PBEsol predicts that tetragonal BaSrZr<sub>2</sub>O<sub>6</sub> in #121 has an atomic volume of 14 A^3/atom.

GFN1-xTB (tight binding) predicts that indium(III) arsenide (biaxial ε<sub>∥</sub> = +2.25%, (110) plane) has an atomic volume of 29 A^3/atom. Experimentally, unstrained InAs (F-43m) has a volume of 27.79 Å³/atom (diffraction).

PBE+D3(BJ) gives hexagonal PtTe in #194 an atomic volume of 21 A^3/atom. In the lab, PtTe (P63/mmc) shows a volume of 19.93 Å³/atom (diffraction).

PBEsol predicts that cubic ZnCo in #221 has an atomic volume of 11 A^3/atom.

PBE predicts that trigonal carbon dioxide in #152 (at 5 GPa) has an atomic volume of 7 A^3/atom. Measurements on CO2 (Pa-3) at ambient pressure find a volume of 14.82 Å³/atom (150 K, diffraction).

r²SCAN predicts that SnSi2 in I4/mmm has an atomic volume of 19 A^3/atom.

PBE+D3(BJ) gives orthorhombic Ca<sub>2</sub>Cu in #62 (uniaxial strain ε = +2.4% along [100]) an atomic volume of 30 A^3/atom.

PBEsol predicts that monoclinic Pt<sub>4</sub>B<sub>3</sub> in #15 has an atomic volume of 12 A^3/atom.